- Al<sub>8</sub>Fe<sub>4</sub>Dy (I4/mmm): DFT-PBE lattice parameter a 8.697 angstrom, lattice parameter c 5.020 angstrom
- VMoS<sub>4</sub> (P-6m2): PBE+D3(BJ) lattice parameter a 3.144 angstrom, lattice parameter c 11.82 angstrom, mass per unit volume 4.513 g cm⁻³, mean NN distance 2.370 angstrom, minimum first-shell distance around S 2.342 angstrom, distance from sulfur to the furthest atom in its first coordination sphere 2.397 angstrom
- indium (Im-3m): DFT-PBEsol lattice parameter a 3.705 angstrom, mass per unit volume 7.495 g cm⁻³, mean NN distance 3.209 angstrom; vs measured: In (distorted cubic close-packed, I4/mmm): density 7.29 g/cm³ (298 K)
- Nb<sub>2</sub>S<sub>2</sub>TeSe (R3m), biaxially strained by +1.5% in the (0001) plane: PBE+D3(BJ) lattice parameter a 3.474 angstrom, lattice parameter c 73.43 angstrom, mass per unit volume 5.926 g cm⁻³, mean NN distance 2.550 angstrom, minimum first-shell distance around Se 2.628 angstrom, distance from selenium to the furthest atom in its first coordination sphere 2.630 angstrom
- La<sub>2</sub>SSe<sub>2</sub> (P-6m2): DFT-PBE lattice parameter a 4.635 angstrom, lattice parameter c 9.438 angstrom, mass per unit volume 4.425 g cm⁻³, mean NN distance 2.923 angstrom, minimum first-shell distance around S 2.676 angstrom, distance from sulfur to the furthest atom in its first coordination sphere 2.676 angstrom
- CdZnSn2O6 (R3), -0.5% biaxial strain in the (0001) plane: DFT-PBEsol lattice parameter a 5.388 angstrom, lattice parameter c 14.49 angstrom, mass per unit volume 6.991 g cm⁻³, mean NN distance 2.061 angstrom, minimum first-shell distance around O 2.039 angstrom, distance from oxygen to the furthest atom in its first coordination sphere 2.286 angstrom
- AlSc<sub>2</sub>N<sub>3</sub> (I4/mmm), under uniaxial strain of +2% in the [110] direction: DFT-PBE lattice parameter a 3.151 angstrom, lattice parameter c 13.00 angstrom, mass per unit volume 4.090 g cm⁻³, mean NN distance 2.091 angstrom, minimum first-shell distance around N 2.069 angstrom, distance from nitrogen to the furthest atom in its first coordination sphere 2.317 angstrom
- PbBiO2Cl (Cmcm): DFT-PBE lattice parameter a 5.704 angstrom, b 12.69 angstrom, lattice parameter c 5.645 angstrom, mass per unit volume 7.860 g cm⁻³, mean NN distance 2.505 angstrom, minimum first-shell distance around Bi 2.247 angstrom; vs measured: a = 5.627, b = 12.425, c = 5.575 Å (diffraction, on the paper's own axes), density 8.24 g/cm³ (perite, X-ray cell)
- VTiO<sub>4</sub> (Pc): DFT-PBE lattice parameter a 5.493 angstrom, b 4.610 angstrom, lattice parameter c 5.460 angstrom, mass per unit volume 4.315 g cm⁻³, mean NN distance 1.853 angstrom, conventional-cell β 115.0 degrees
- KB2C6 (Amm2), +1.5% uniaxial strain along [010]: DFT-PBE lattice parameter a 5.469 angstrom, b 5.188 angstrom, lattice parameter c 9.006 angstrom, mass per unit volume 1.726 g cm⁻³, mean NN distance 1.643 angstrom, minimum first-shell distance around B 1.525 angstrom
- Hf<sub>3</sub>SiO<sub>8</sub> (Immm), under uniaxial strain of -0.8% in the [010] direction: DFT-PBEsol lattice parameter a 6.180 angstrom, b 6.499 angstrom, lattice parameter c 6.617 angstrom, mass per unit volume 8.642 g cm⁻³, mean NN distance 1.903 angstrom, minimum first-shell distance around Si 1.795 angstrom
- Cu<sub>2</sub>SiO<sub>4</sub> (I4<sub>1</sub>/amd), under uniaxial strain of +1.5% in the [001] direction: DFT-PBEsol lattice parameter a 5.385 angstrom, lattice parameter c 10.30 angstrom, mass per unit volume 4.874 g cm⁻³, mean NN distance 1.726 angstrom, minimum first-shell distance around O 1.647 angstrom, distance from oxygen to the furthest atom in its first coordination sphere 1.647 angstrom
- tetragonal Ruddlesden-Popper Sr3Hf2O7 (I4/mmm), -1.2% uniaxial strain along [110]: DFT-PBE lattice parameter a 4.115 angstrom, lattice parameter c 21.08 angstrom, mass per unit volume 6.811 g cm⁻³, mean NN distance 2.195 angstrom, minimum first-shell distance around Hf 2.058 angstrom, distance from hafnium to the furthest atom in its first coordination sphere 2.096 angstrom
- VSnS4 (P3m1), -1.5% biaxial strain in the (0001) plane: PBE+D3(BJ) lattice parameter a 3.421 angstrom, lattice parameter c 11.51 angstrom, mass per unit volume 4.241 g cm⁻³, mean NN distance 2.458 angstrom, minimum first-shell distance around Sn 2.517 angstrom, distance from tin to the furthest atom in its first coordination sphere 2.519 angstrom
- ordered Mg<sub>0.5</sub>Zn<sub>0.5</sub>O (C2), under uniaxial strain of -0.75% in the [010] direction: DFT-PBEsol lattice parameter a 4.588 angstrom, b 13.50 angstrom, lattice parameter c 4.589 angstrom, mass per unit volume 4.265 g cm⁻³, mean NN distance 1.969 angstrom, minimum first-shell distance around Mg 1.964 angstrom
- PbPtAs2 (R3m), at 4 GPa: DFT-PBEsol lattice parameter a 3.987 angstrom, mass per unit volume 9.263 g cm⁻³, mean NN distance 2.461 angstrom, Pt-site bond length averaged over the 4 nearest neighbours 2.391 angstrom
- InGaAl8As10 (Cm), -1% biaxial strain in the (100) plane: DFT-PBE lattice parameter a 21.32 angstrom, b 4.053 angstrom, lattice parameter c 11.42 angstrom, mass per unit volume 4.014 g cm⁻³, mean NN distance 2.476 angstrom, minimum first-shell distance around As 2.452 angstrom
- LuScTa2O8 (C2): DFT-PBE lattice parameter a 6.873 angstrom, b 10.85 angstrom, lattice parameter c 5.012 angstrom, mass per unit volume 8.373 g cm⁻³, mean NN distance 1.959 angstrom, conventional-cell β 131.1 degrees
- Sn<sub>8</sub>AuSb (C222): DFT-PBEsol lattice parameter a 6.435 angstrom, b 12.00 angstrom, lattice parameter c 6.907 angstrom, mass per unit volume 7.900 g cm⁻³, mean NN distance 2.903 angstrom
- body-centered cubic elemental silver: DFT-PBE lattice parameter a 3.301 angstrom, mass per unit volume 9.963 g cm⁻³, mean NN distance 2.858 angstrom; vs measured: Ag (Fm-3m): density 10.5 g/cm³ (bulk)
- SiC (P63/mmc): rev-vdW-DF2 lattice parameter a 3.097 angstrom, lattice parameter c 7.000 angstrom, mass per unit volume 2.291 g cm⁻³, mean NN distance 1.788 angstrom, minimum first-shell distance around Si 1.788 angstrom, distance from silicon to the furthest atom in its first coordination sphere 1.788 angstrom; vs measured: SiC (2H, P63mc): density 3.2187 g/cm³ (298 K, from lattice parameters)
- Co<sub>2</sub>Ru<sub>2</sub>NbTa (Imm2): DFT-PBEsol lattice parameter a 4.783 angstrom, b 4.981 angstrom, lattice parameter c 6.887 angstrom, mass per unit volume 12.02 g cm⁻³, mean NN distance 2.546 angstrom
- NbTi3C4 (R-3m), -2% biaxial strain in the (0001) plane: DFT (LDA) lattice parameter a 2.991 angstrom, lattice parameter c 30.16 angstrom, mass per unit volume 6.064 g cm⁻³, mean NN distance 2.129 angstrom, minimum first-shell distance around Ti 2.119 angstrom, distance from titanium to the furthest atom in its first coordination sphere 2.130 angstrom
- Mn4Ir3RhSi4 (Pm), -0.8% uniaxial strain along [010]: DFT-PBE lattice parameter a 6.042 angstrom, b 3.818 angstrom, lattice parameter c 7.260 angstrom, mass per unit volume 10.03 g cm⁻³, mean NN distance 2.443 angstrom, minimum first-shell distance around Ir 2.349 angstrom